DFT results

## Cd2Hg2SeSTe2 (space group Pm)
BEEF-vdW results
largest normal-mode wavenumber at the simulation cell's Brillouin-zone center: 225.5 cm⁻¹
energy of mixing ΔE_mix (reference states: CdHgSeTe and CdHgSTe, both in space group Pm): 4.682 meV atom⁻¹

## AZTS (space group #7)
PBEsol results
lowest optical phonon frequency at Γ (imaginary shown as negative): 35.33 cm⁻¹

## P2ScTa (space group #141)
r²SCAN results
density of states within about 0.2 eV of the Fermi energy: 0.464 states/eV per atom

## Pb2C (space group I-4m2)
HSE06 results
remark: without LO-TO splitting
highest-frequency Γ mode without LO–TO splitting: 548 cm⁻¹

## RbCO3 (space group R-3c), -2.4% biaxial strain in the (11-20) plane
r²SCAN results
average volume per atom: 19.7 Å³/atom
measured: unstrained RbCO3 (P21/c): volume 15.37 Å³/atom (diffraction)

## Ag3Ge (space group #221)
rev-vdW-DF2 results
calculated bandgap: 0.00 eV

## Ba4CaTe5 (space group I4/mmm)
PET-OMat-S (machine-learned potential) results
lowest optical phonon frequency at Γ (imaginary shown as negative): 25.56 cm⁻¹

## K5AuO2Te (space group P4/mmm)
PBEsol results
long-wavelength refractive index n_∞ averaged over polarisation directions: 1.845

## AuCa2Mg (space group #123), on the lattice of Ca2AuAg
r²SCAN results
mean NN distance: 3.155 angstrom
average distance from the Mg site to its 8 nearest neighbors: 3.155 angstrom

## MgY3C (space group Pm-3m)
HSE06 results
lowest optical phonon frequency at Γ (imaginary shown as negative): 112.2 cm⁻¹

## Ba2BiCaNa3P2 (space group #38)
r²SCAN results
remark: doubtful
mean high-frequency relative permittivity: 8.154
long-wavelength refractive index n_∞ averaged over polarisation directions: 2.856

## AgCsPo (space group #129)
PBEsol results
average volume per atom: 36.4 Å³/atom